Computed values

According to DFT (PBEsol), Ta7Cr [Cmmm] has a volume of 17 Å^3/atom.
At the r2SCAN meta-GGA level, La2TlO4F [C2/m] shows a volume of 15 Å^3/atom.
According to PET-OMAD-S (machine-learned potential), LuTi2AlGa3 [Fmm2] has a volume of 17 Å^3/atom.
According to r2SCAN+SOC, NbPd3 [Fmmm] has a volume of 15 Å^3/atom. As measured, NbPd3 (I4/mmm) has a volume of 14.90 Å³/atom (diffraction).